Simulation summary

[PBE0] CsDyCdSe3 in Cmcm (remark: 4f levels left out): computed E_g (direct) = 3.73 eV; vs experiment: band gap 2.51 eV (single crystal, (001) face)
[optB88-vdW, under hydrostatic pressure] geikielite (MgTiO3) in R-3, no. 148: B_0 = 167 GPa; vs experiment: bulk modulus 161 GPa (single crystal, high-pressure single-crystal X-ray diffraction)
[GGA-PBEsol] KIO4 in I41/a (remark: of the electrons alone, at long wavelengths): index of refraction = 1.69, double refraction = 0.0442; vs experiment: refractive index 1.6205 (tetragonal, at 589 nm)
[r2SCAN meta-GGA] SrGeO3 in Pm-3m, no. 221: enthalpy of formation = -2.44 eV/atom
[r2SCAN meta-GGA] orthorhombic SiSe2 in Ibam, no. 72: enthalpy of formation = -0.52 eV/atom; vs experiment: formation enthalpy -180 kJ/mol (298 K, thermochemical tables)
[revPBE] α-TeO2: cell length a = 5.144 angstrom, c-axis lattice parameter = 7.860 angstrom; vs experiment: a = 4.812, c = 7.616 Å (α (paratellurite), Guinier X-ray powder diffraction)
[HSEsol] Ba2GdNbO6 in I4/m: atomic volume = 14.9 Å3/atom; vs experiment: volume 15.33 Å³/atom (diffraction)
[G0W0@PBE] Cs2Sb in Pnma, no. 62, lattice parameters and atomic positions from r2SCAN+rVV10: computed E_g (direct) = 1.15 eV
[r2SCAN meta-GGA] AlSb in F-43m, on the r2SCAN+rVV10 structure (remark: of the electrons alone, at long wavelengths): index of refraction = 3.19, double refraction = 0.000; vs experiment: refractive index 3.445 (at 1100 nm, 300 K, transmission and reflectance)
[AM05] ilmenite CoTiO3: atomic volume = 9.9 Å3/atom; vs experiment: volume 10.31 Å³/atom (diffraction)
[r2SCAN, corrected for spin-orbit coupling] Tl2Hg3Se4 in C2/c, no. 15: enthalpy of formation = -0.33 eV/atom
[MS2] CaFe4Sb12 skutterudite: atomic volume = 22.4 Å3/atom